Simulation summary

According to PBE+D3(BJ), ZrTe2 (P-3m1) (+2.25% biaxial strain in the (0001) plane, other dimensions held) has a mean density of states in a window of roughly ±0.2 eV centred on EF of 0.314 states/eV per atom, an average Fermi velocity of 4.688 10⁵ m/s, an E_strained − E_unstrained of 7.606 meV per atom and an average in-plane normal stress (+ tensile, − compressive) of 1.838 GPa.
According to DFT (PBE), NbMo3N4 (P-6m2) (-0.5% biaxial strain in the (0001) plane) has an a of 2.865 Å, a length of lattice vector c of 22.96 Å, a density of 8.888 g/cm3, a nearest-neighbor distance averaged over all atoms of 2.185 Å, a shortest center-to-vertex distance in the Mo coordination polyhedron of 2.180 Å and a distance from molybdenum to the furthest atom in its first coordination sphere of 2.183 Å.
According to DFT (LDA), Sr2ZrRuO6 (I4/m) has a mean density of states in a window of roughly ±0.2 eV centred on EF of 0.313 states/eV per atom, a spin polarization near the Fermi level of -65.46 % and a largest atomic spin magnetic moment of 1.384 Bohr magnetons.
At the DFT (PBEsol) level, Mo2N (I41/amd) (+1.5% biaxial strain in the (001) plane) shows a mean density of states in a window of roughly ±0.2 eV centred on EF of 0.676 states/eV per atom, an E_strained − E_unstrained of 8.042 meV per atom and an average in-plane normal stress (+ tensile, − compressive) of 7.282 GPa.
According to DFT (PBE), B3 MgO (on the lattice of ZnO) has a calculated min. direct gap of 3.879 eV. When unstrained MgO (Fm-3m) is measured, the band gap is 7.8 eV.
At the rev-vdW-DF2 level, h-BN (P63/mmc) (+2% uniaxial strain along [11-20]) shows an E_strained − E_unstrained of 8.981 meV per atom and an axial stress under uniaxial loading (tensile positive) of 15.90 GPa.
According to PBEsol+D3(BJ), InGaSe2 (R3m) has an average volume per atom of 26 Å³ per atom.
At the DFT (PBE) level, Zn2CdGa2GeO8 (Cm) (-0.5% uniaxial strain along [010]) shows a distance from gallium to the furthest atom in its first coordination sphere of 2.086 Å and a mean strain normal to the load axis of 0.162 %.